Calculated properties

1. WTe2 [Pmn21], -2% uniaxial strain along [010]: PBE+D3(BJ) calculated band gap 0.00 eV; vs measured: WTe2 (1T' monolayer, Pmn21): band gap 0.06 eV (monolayer, film, doped, ARPES)